Within MACE-MPA-0 (machine-learned potential), silicon carbide (P63/mmc) is found to have an energy of formation of 0.62 eV/atom. As measured, SiC (β, cubic, F-43m) has a formation enthalpy of -65.3 kJ/mol (298 K).
Br2CoCrS2 (Pmm2) was studied in LDA (remark: doubtful: it includes the strain energy of another functional's geometry), where its energy of formation equals -0.68 eV/atom.
Within PBEsol, InGa2AlAsN3 (Cm) is found to have an energy of formation of -0.28 eV/atom.
Within MACE-MPA-0 (machine-learned potential), ordered SrHf0.5Ti0.5O3 (P4/mmm) is found to have an energy of formation of -3.40 eV/atom.
Within PET-OMat-S+D3(BJ) (machine-learned potential), W2MoS3Se3 (Cm) is found to have an energy of formation of -0.78 eV/atom.
Within PET-OMat-S (machine-learned potential), C3MoSi2 (Imm2) is found to have an energy of formation of 0.23 eV/atom.
Within PET-OMat-S (machine-learned potential), Ti2N (I41/amd) is found to have an energy of formation of -1.35 eV/atom. When Ti2N (P42/mnm) is measured, the formation enthalpy is -397.4 kJ/mol (handbook value quoted as experimental).
Hf2N5W2 (C2/m) was studied in PET-OMat-S (machine-learned potential), where its energy of formation equals -1.00 eV/atom.
Within PET-MAD-S 1.6 (machine-learned potential), Rb2AgInBr6 (Fm-3m) is found to have an energy of formation of -1.44 eV/atom.
Ti3VO8 (C2/m) was studied in PBEsol, where its energy of formation equals -2.94 eV/atom.
Within SCAN, a two-dimensional crystal of BiSb3Se4Te2 (Pm) (layer number N = 1) (remark: doubtful: it includes the strain energy of another functional's geometry) is found to have an energy of formation of -0.16 eV/atom.
OS7Ti3Zr (Cm) was studied in PBEsol, where its energy of formation equals -1.46 eV/atom.
MoTe4Ti (Pmn21) was studied in r²SCAN+rVV10 (remark: doubtful: it includes the strain energy of another functional's geometry), where its energy of formation equals -0.45 eV/atom.
Within r2SCAN, ordered Al0.25Ga0.75H3 (R-3m) is found to have an energy of formation of 0.19 eV/atom.
Hg6SeTe5 (Cm) was studied in PBE+D3 (remark: doubtful: it includes the strain energy of another functional's geometry), where its energy of formation equals -0.10 eV/atom.
Within revPBE, GeInO7ScSi (P1) (remark: doubtful: it includes the strain energy of another functional's geometry) is found to have an energy of formation of -2.16 eV/atom.